First-principles data

Ba3STe2 (P-3m1, no. 164) / PBEsol / shear modulus (Hill average) 19.90 GPa / Young's modulus (Hill average) 50.43 GPa / elastic constant C11 60.32 GPa / elastic constant C12 20.37 GPa / elastic constant C13 27.42 GPa
Rh2AgZn3 (Cmmm, no. 65) / SevenNet-l3i5 (machine-learned potential) / shear modulus (Hill average) 35.48 GPa / Young's modulus (Hill average) 98.26 GPa / Poisson's ratio (Hill average) 0.385 / longitudinal speed of sound in a polycrystal 4.415 km/s / transverse speed of sound in a polycrystal 1.910 km/s / elastic Debye temperature 263.4 K
MgAsSe2Br (C2/m) / PBEsol / shear modulus (Hill average) 19.17 GPa / Young's modulus (Hill average) 47.23 GPa / Poisson's ratio (Hill average) 0.232 / longitudinal speed of sound in a polycrystal 3.445 km/s / transverse speed of sound in a polycrystal 2.035 km/s
Sc2Bi3Sb3S12 (R3, no. 146) / SevenNet-l3i5 (machine-learned potential) / shear modulus (Hill average) 12.05 GPa / Young's modulus (Hill average) 32.20 GPa / highest zone-centre vibration of the computed cell 325.0 cm⁻¹ / energy of mixing from ScBi3S6 and ScSb3S6 in the R-3 structure 2.736 meV/atom / Poisson's ratio (Hill average) 0.336 / longitudinal speed of sound in a polycrystal 3.273 km/s
RbScZnBr4Cl2 (C2) / SevenNet-l3i5+D3(BJ) (machine-learned potential) / shear modulus (Hill average) 6.39 GPa / Young's modulus (Hill average) 17.11 GPa / highest zone-centre vibration of the computed cell 283.0 cm⁻¹ / energy of mixing from RbScZnBr6 and RbScZnCl6 in the P312 structure -1.225 meV/atom / Poisson's ratio (Hill average) 0.340 / longitudinal speed of sound in a polycrystal 2.772 km/s
Zr2W2C3 (R-3m) / PET-OMat-S (machine-learned potential) / shear modulus (Hill average) 107.5 GPa / Young's modulus (Hill average) 281.6 GPa / elastic constant C11 434.6 GPa / elastic constant C12 118.6 GPa / elastic constant C13 168.8 GPa / elastic constant C33 440.4 GPa
Ga5P2As2Sb (I-4m2) / GFN1-xTB (tight binding) / shear modulus (Hill average) 28.96 GPa / Young's modulus (Hill average) 75.03 GPa / elastic constant C11 105.5 GPa / elastic constant C12 30.57 GPa / elastic constant C13 46.69 GPa / elastic constant C33 91.21 GPa
FeCoNi (I4mm, no. 107) / MACE-MPA-0 (machine-learned potential) / shear modulus (Hill average) 71.91 GPa / Young's modulus (Hill average) 189.4 GPa / elastic constant C11 299.2 GPa / elastic constant C12 70.55 GPa / elastic constant C13 141.7 GPa / elastic constant C33 251.8 GPa [lab value: FeCoNi (alloy, Fm-3m): shear modulus 65 GPa (isotropic average from single-crystal sound velocities), Young's modulus 174 GPa (isotropic average from single-crystal sound velocities)]
CrCu5 (Cmmm, no. 65) / PET-OMat-S (machine-learned potential) (remark: not the ground state) / shear modulus (Hill average) 49.09 GPa / Young's modulus (Hill average) 130.6 GPa / Poisson's ratio (Hill average) 0.330 / longitudinal speed of sound in a polycrystal 4.818 km/s / transverse speed of sound in a polycrystal 2.428 km/s / elastic Debye temperature 351.3 K
KPO3 (R3m) / SevenNet-0 (machine-learned potential) / shear modulus (Hill average) 3.94 GPa / Young's modulus (Hill average) 10.59 GPa / elastic constant C11 27.02 GPa / elastic constant C12 9.63 GPa / elastic constant C13 4.40 GPa / elastic constant C33 16.39 GPa
ZnCd2Al3Bi3Se3 (Cm) / PBEsol / shear modulus (Hill average) 20.30 GPa / Young's modulus (Hill average) 53.20 GPa / Poisson's ratio (Hill average) 0.310 / longitudinal speed of sound in a polycrystal 3.534 km/s / transverse speed of sound in a polycrystal 1.854 km/s / elastic Debye temperature 201.1 K
CaTiIr (P4/nmm, no. 129) / PET-OMat-S (machine-learned potential) / shear modulus (Hill average) 21.94 GPa / Young's modulus (Hill average) 58.77 GPa / elastic constant C11 108.6 GPa / elastic constant C12 68.41 GPa / elastic constant C13 50.20 GPa / elastic constant C33 54.74 GPa